Calculated properties

We ran PET-OMat-S (machine-learned potential) on strontium zirconium selenide (P63/mmc, #194) (pressurized to 0.5 GPa) and found that its atomic volume is 27.4 Å3/atom.
We ran DFT (LDA) on lead metagermanate (Cm, #8) (+1% uniaxial strain parallel to [100]) and found that its atomic volume is 14.4 Å3/atom. As measured, unstrained PbGeO3 (R-3) has a volume of 17.08 Å³/atom (293 K, diffraction).
We ran DFT-PBE on VTa3O10 (Pmm2, #25) and found that its atomic volume is 12.4 Å3/atom.
We ran DFT-r2SCAN on sodium metatantalate (Amm2, #38) and found that its atomic volume is 12.3 Å3/atom. As measured, NaTaO3 (Pnma) has a volume of 11.74 Å³/atom (diffraction).
When B2 RuTi is calculated with DFT-PBE, the atomic volume is 14.6 Å3/atom. In the lab, it shows a volume of 14.42 Å³/atom (diffraction).
We ran DFT-PBEsol on Pb2SSe (P4/mmm) (-1.2% biaxial strain in the (001) plane) and found that its atomic volume is 26.4 Å3/atom.
We ran DFT (LDA) on Al2KRbF8 (Cmmm, #65) and found that its atomic volume is 12.6 Å3/atom.
We ran PET-MAD-S 1.6 (machine-learned potential) on HfGeTiSiO8 (I-4m2, #119) (pressurized to 5 GPa) and found that its atomic volume is 10.6 Å3/atom.
When Ir2CoRuSi8 (P2/m, #10) (+3% uniaxial strain parallel to [010]) is calculated with DFT-r2SCAN, the atomic volume is 14.5 Å3/atom.
We ran DFT-PBEsol on MgCrO4 (I41/amd) and found that its atomic volume is 11.2 Å3/atom. Experimentally, MgCrO4 (Cmcm) has a volume of 11.78 Å³/atom (diffraction).
We ran PET-OMAD-S (machine-learned potential) on AuIn2 (R3m) (+1.5% uniaxial strain along [0001]) and found that its atomic volume is 22.7 Å3/atom. In experiments on unstrained AuIn2 (Fm-3m), the volume is 22.91 Å³/atom (diffraction).
When GaBAs2 (R3m) is calculated with DFT-PBE, the atomic volume is 18.7 Å3/atom.
We ran PET-OMat-S (machine-learned potential) on In3GaN4 (Pm) (+0.8% uniaxial strain along [010]) and found that its atomic volume is 15.0 Å3/atom.
We ran RPBE on Al4CuPt (I422, #97) and found that its atomic volume is 16.0 Å3/atom.
When B2 ZnLa is calculated with DFT-PBE, the atomic volume is 26.7 Å3/atom. In experiments on it, the volume is 26.37 Å³/atom (diffraction).
When In2Ga2AlN5 (I-4m2) is calculated with DFT-r2SCAN, the atomic volume is 12.7 Å3/atom.
We ran DFT-r2SCAN on columbium carbide (P63/mmc, #194) and found that its atomic volume is 13.2 Å3/atom. When NbC (Fm-3m) is measured, the volume is 11.16 Å³/atom (diffraction).
We ran DFT-PBEsol on defect chalcopyrite mercury selenogallate (-1.5% uniaxial strain parallel to [001]) and found that its atomic volume is 25.3 Å3/atom.
When AlGaLa2O6 (P4/mmm, #123) is calculated with DFT-PBE, the atomic volume is 11.5 Å3/atom.
When Ba2LaRuO6 (R-3) (at 2.5 GPa) is calculated with DFT-PBE, the atomic volume is 15.7 Å3/atom. In the lab, Ba2LaRuO6 (P-1) at ambient pressure shows a volume of 15.59 Å³/atom (diffraction).
When Li2TaNbO6 (C2) (+0.5% biaxial strain in the (100) plane) is calculated with DFT-PBEsol, the atomic volume is 12.0 Å3/atom.
When Ni4SnSi3 (R3) is calculated with DFT-PBE, the atomic volume is 13.0 Å3/atom.
When Ga4Pt4YLa (P4mm, #99) is calculated with PET-MAD-S 1.6 (machine-learned potential), the atomic volume is 19.0 Å3/atom.
We ran RPBE on rock salt lead monoselenide (Fm-3m, #225) and found that its atomic volume is 31.2 Å3/atom. Measurements on it find a volume of 28.45 Å³/atom (120 K, diffraction).